Calculated properties

[RPA@r²SCAN] titanium niobium silicide TiNbSi [P4/nmm, no. 129]: E_f = -0.53 eV per atom
[LDA] lanthanum iron molybdenum carbide La2FeMo3C4 [C222, no. 21] (remark: doubtful: it includes the strain energy of another functional's geometry): ΔH_mix relative to LaFe2C2 (I4/mmm) and LaMo2C2 (I4/mmm) = 39.10 meV/atom
[LAK] BaCrNiAs2 [I-4m2], at 8 GPa (remark: doubtful): electronic density of states near the Fermi level (within about 0.2 eV) = 0.252 states/eV per atom, near-EF spin polarization = 95.86 %, maximum atom-resolved spin moment = 2.925 μB
[LDA (VWN)] InNi2Sn [P4/mmm]: electronic density of states near the Fermi level (within about 0.2 eV) = 0.336 states/eV per atom, average electron speed at the Fermi level = 7.131 10⁵ m/s
[r²SCAN] HfRhSi2 [Pmn21], on the lattice of HfNiSi2: ρ(300 K) = 51.2 micro-ohm cm
[r²SCAN] LN-type ZnSnO3, +3% biaxial strain in the (11-20) plane: theoretical band-gap energy = 1.63 eV; vs expt.: unstrained ZnSnO3 (R3c): band gap = 3.4 eV
[r²SCAN] ordered Ba0.5Sr0.5BrI [Imma, no. 74]: calculated density = 4.754 g/cm3, average distance from each atom to its closest neighbor = 3.279 Å, lattice parameter a = 7.202 Å, cell length b = 7.234 Å, c lattice constant = 17.12 Å, mean interatomic distance between barium and its 9 nearest neighbouring atoms = 3.519 Å
[PET-OMat-S (machine-learned potential)] V2CuSi [P4/mmm]: cell volume per atom = 12.7 Å^3/atom
[GGA-PBEsol] Rb2HfBrI5 [I4mm, no. 107], on the lattice of Cs2HfBrI5 (remark: without LO-TO splitting): highest-frequency Γ mode without LO–TO splitting = 192 1/cm
[MACE-MPA-0 (machine-learned potential)] nickel copper telluride NiCuTe [F-43m, no. 216] (remark: without LO-TO splitting): highest-frequency Γ mode without LO–TO splitting = 179 1/cm
[r²SCAN+SOC] HfLi [P4/nmm] (remark: doubtful): average electron speed at the Fermi level = 3.531 10⁵ m/s
[HSE06] Pd-Cd-Cu compound Pd2CdCu3 [P4/mmm, no. 123]: cell volume per atom = 14.3 Å^3/atom
[r²SCAN] tantalum molybdenum arsenide TaMoAs2 [Imm2, no. 44], -1% biaxial strain in the (100) plane: electron-phonon coupling strength λ = 0.306, electron mean free path λ (300 K) = 8.044 nm
[GLLB-SC] BaMgAsBr [P4/nmm]: theoretical band-gap energy = 2.92 eV
[PET-OMat-S (machine-learned potential)] Ni-Au compound Ni4Au [C2/m, no. 12] (remark: without LO-TO splitting): highest-frequency Γ mode without LO–TO splitting = 279 1/cm
[OFR2] gamma-SrRh2As2, +3.6% uniaxial strain along [001], other dimensions held: electronic density of states near the Fermi level (within about 0.2 eV) = 0.602 states/eV per atom, total energy per atom referenced to zero strain = 5.937 meV/atom, σ (uniaxial, tension positive) = 3.118 GPa
[GGA-PBEsol] Ta-Zr compound Ta5Zr [Cmmm, no. 65] (remark: without LO-TO splitting): highest-frequency Γ mode without LO–TO splitting = 180 1/cm
[GGA-PBEsol] SrGeS2 [R-3m, no. 166]: electron band mass = 0.27 m0
[PET-OMAD-S (machine-learned potential)] LaSi2TaO8 [I-4, no. 82]: lowest optical-branch frequency at the BZ center (negative for an imaginary mode) = 48.38 1/cm
[r²SCAN] Mg-Zr-Ir-Ga compound MgZrIrGa [F-43m, no. 216] (remark: without LO-TO splitting): highest-frequency Γ mode without LO–TO splitting = 313 1/cm
[HSE06+D3] zirconium chloride ZrCl4 [I-42m, no. 121], at 2 GPa: theoretical band-gap energy = 5.51 eV
[r²SCAN] zirconium niobium carbide Zr2NbC [P-6m2, no. 187]: electronic density of states near the Fermi level (within about 0.2 eV) = 0.945 states/eV per atom
[r²SCAN+SOC] Ir2InGa [P4/mmm]: cell volume per atom = 15.3 Å^3/atom
[r²SCAN+rVV10] rhombohedral graphite (C): cell volume per atom = 8.7 Å^3/atom; vs expt.: volume = 8.74 Å³/atom (diffraction)
[GGA-PBEsol] ordered Cd0.25Zn0.75Te [P-43m, no. 215]: E_f = -0.39 eV per atom
[HSE06] GaAlAs2 [R3m]: theoretical smallest direct gap = 1.812 eV
[SevenNet-l3i5 (machine-learned potential)] KZrPO5 [C2/c, no. 15]: lowest optical-branch frequency at the BZ center (negative for an imaginary mode) = 51.63 1/cm
[r²SCAN+SOC] ordered CsPbCl2.5Br0.5 [Amm2, no. 38]: electron band mass = 0.25 m0
[r²SCAN] LiAgHgSiSe3Te [P1, no. 1]: cell volume per atom = 26.3 Å^3/atom
[BEEF-vdW] HfRhAu2 [P4/mmm]: lowest optical-branch frequency at the BZ center (negative for an imaginary mode) = 68.20 1/cm
[GGA-PBEsol] titanium nitride TiN, +1% biaxial strain in the (001) plane: electronic density of states near the Fermi level (within about 0.2 eV) = 0.409 states/eV per atom, average electron speed at the Fermi level = 7.201 10⁵ m/s, orientationally averaged unscreened plasma frequency = 7.802 eV, Drude ħω_p (ab-plane component) = 7.753 eV, free-carrier plasma energy in the c direction = 7.899 eV, product of resistivity and electron mean free path, averaged over directions = 6.028 10⁻¹⁶ Ω m²; vs expt.: unstrained TiN (Fm-3m): plasma energy = 7 eV
[r²SCAN] yttrium silver selenide YAgSe2 [C2/m, no. 12], -0.5% biaxial strain in the (010) plane: theoretical band-gap energy = 2.12 eV